Formula  Space group  Case  experiment  Method  Remark  Computed bandgap energy [eV]
YTeH  P63/mmc  -  -  optPBE-vdW  -  1.8
ordered Sn0.1Si0.3Ge0.6  Cm  sheared by +1.12% between the [010] and [100] axes  -  DFT-r2SCAN  -  0.5
ZrSeS  Cm  -  ZrSeS (P-3m1): band gap 1.46 eV (single crystal, n-type, approximate)  HSE06+D3(BJ)  -  1.0
Ba4Y3LuO10  Cm  -2% biaxial strain in the (010) plane  -  DFT-HSE06  -  4.0
Ga2AlN3  Imm2  +2% biaxial strain in the (001) plane  Ga2AlN3 (alloy, P63mc): band gap 4.09 eV (film, photoluminescence peak)  DFT-HSE06  -  3.6
ordered MgS0.25Te0.75  Cm  -1% biaxial strain parallel to (001)  -  GLLB-SC  -  3.9
CsAgBr2  R-3m  -  -  DD-RSH-CAM  -  5.1
In2GaNSb2  P3m1  +1.5% biaxial strain parallel to (11-20)  -  DFT-HSE06  -  0.0
ZnGa4P4S  R3m  -  -  optB88-vdW  -  1.5
Hf3VSi2  Cmmm  -  -  DFT-HSE06  -  0.0
SiGe  P-6m2  at 3 GPa  Si0.5Ge0.5 (alloy, amorphous): optical gap 1.45 eV (film, hydrogenated a-Si,Ge:H, about 50 at.% Ge, glow discharge, Tauc plot)  WC  -  0.2
cobalt disilicide (CoSi2)  I4/mcm  fixed CoGe2 cell  -  DFT-HSE06  -  0.0
HgMg2ZnSeTe3  Amm2  -  -  DFT-r2SCAN  -  0.9
half-Heusler lithium zinc phosphide  -  -1% biaxial strain parallel to (111)  unstrained LiZnP (half-Heusler, F-43m): band gap 2.04 eV  DD-RSH-CAM  -  1.9
Ba2Li3Ge  R-3m  -  -  DFT-HSE06  doubtful: it relaxed to a cell whose proportions differ from the given one's by over 8%  0.0
ordered Cd0.75Hg0.25Se  Cm  -  -  DFT-HSE06  -  1.1
Al2PAsO8  Cmmm  +3.6% shear strain between [001] and [100]  -  DFT-HSE06  -  4.1
InZnAs2  P2/m  fixed InAuAs2 cell  -  DFT-PBEsol  -  0.0
Ba4BiTe2I  I4/mmm  -  -  DFT-PBEsol  -  0.4
Cs2K2OAt2  I4/mmm  -  -  PBE0  -  3.0
LiGeP  R3m  -  -  r2SCAN+rVV10  -  0.5
Mg2Si  Fm-3m  -2.4% uniaxial strain along [001]  unstrained Mg2Si (antifluorite, Fm-3m): band gap 0.77 eV (0 K, indirect)  r2SCANh  -  0.6
ordered Mg0.5Hg0.5Te  Pmn21  -  -  HISS  -  1.5
YSc3Pt4Sb4  P-43m  -  -  PBEsol0  -  1.7
Hf2CuGa  Fm-3m  -  -  DFT-HSE06  -  0.0
Sc2InN3  I4/mmm  under 20 GPa  -  DFT (LDA)  -  0.3
CsCdBi  P4/nmm  sheared by +3.6% between the [100] and [001] axes  -  r2SCAN+SOC  -  0.0
Zr3Cu4Si2  P-62m  fixed Zr3Cu4Ge2 cell  -  optB88-vdW  -  0.0
TaCo2In  Fm-3m  -  -  HSE12s  -  0.0
HfSSe  P3m1  -4.5% biaxial strain in the (0001) plane  -  evGW@r2SCAN  -  1.0
CSi3  Cm  -  -  HLE17  -  0.0
cesium hexafluoroiodate(V) (CsIF6)  R-3m  -  -  DFT-HSE06  -  5.3